1. Ag₅NiSn₂ (Pmm2), at 6 GPa: vdW-DF2 density of states within about 0.2 eV of the Fermi level 0.381 states/eV per atom
2. ordered In₀.₅Ga₀.₅ (Aem2), -1.2% uniaxial strain along [001]: r2SCAN density of states within about 0.2 eV of the Fermi level 0.217 states/eV per atom, energy relative to the unstrained cell 0.586 meV/atom, uniaxial stress, positive in tension -0.643 GPa
3. TaMoSeTe3, sheet, +2% uniaxial strain in its plane, at right angles to a shortest lattice vector: rev-vdW-DF2 density of states within about 0.2 eV of the Fermi level 0.765 states/eV per atom, energy relative to the unstrained cell 3.404 meV/atom, uniaxial stress, positive in tension 1.475 N/m
4. Fe3Ge (Pm-3m): PBE density of states within about 0.2 eV of the Fermi level 0.738 states/eV per atom, mean Fermi velocity 2.552 10⁵ m/s, spin polarisation near the Fermi level -54.16 %, largest spin moment on one atom 2.176 μB, Drude plasma energy (mean over directions) 3.651 eV, resistivity times mean free path, ρλ (mean over directions) 11.43 10⁻¹⁶ Ω m²; vs experiment: ordered moment 2.2 μB (for Fe, magnetization and Mossbauer spectroscopy)
5. Na4Au2CSe (Amm2): PBEsol (remark: doubtful) density of states within about 0.2 eV of the Fermi level 0.048 states/eV per atom
6. body-centered cubic Ta: PBEsol density of states within about 0.2 eV of the Fermi level 1.305 states/eV per atom, mean Fermi velocity 6.147 10⁵ m/s, melting point 3025 K; vs experiment: melting point 3287 K
7. SbAs (R3m): LDA density of states within about 0.2 eV of the Fermi level 0.074 states/eV per atom
8. HfMoN₂ (P6̄m2), +0.75% biaxial strain in the (0001) plane: PBEsol density of states within about 0.2 eV of the Fermi level 0.627 states/eV per atom, mean Fermi velocity 2.951 10⁵ m/s, energy relative to the unstrained cell 1.703 meV/atom, mean in-plane stress, positive in tension 3.826 GPa
9. Na₆CS (Pmmm), at 3 GPa: LDA density of states within about 0.2 eV of the Fermi level 0.295 states/eV per atom
10. YMo₄N₅ (P4/mmm), +3% uniaxial strain along [001]: LAK density of states within about 0.2 eV of the Fermi level 0.740 states/eV per atom
11. ordered Ti₀.₅Hf₀.₅Si (Pmmm): PBEsol density of states within about 0.2 eV of the Fermi level 0.491 states/eV per atom
12. HfZrTiTe₆ (P3m1), -1.5% biaxial strain in the (0001) plane: optB88-vdW density of states within about 0.2 eV of the Fermi level 0.348 states/eV per atom, energy relative to the unstrained cell 4.280 meV/atom, mean in-plane stress, positive in tension -1.400 GPa
13. La₂Co₂O₃Se₂ (I4/mmm), no spin: PBE (remark: doubtful) density of states within about 0.2 eV of the Fermi level 0.448 states/eV per atom
14. Ni₄Al₃Pt (Im3̄m): r2SCAN density of states within about 0.2 eV of the Fermi level 0.486 states/eV per atom, elastic constant C11 197.8 GPa, elastic constant C12 197.5 GPa, elastic constant C44 154.9 GPa
15. Ni₃Cu₃Sn₂ (P6̄m2), +4.5% shear strain between [11-20] and [1-100]: r2SCAN density of states within about 0.2 eV of the Fermi level 0.490 states/eV per atom
16. WSiC2 (P63mc): LDA density of states within about 0.2 eV of the Fermi level 0.358 states/eV per atom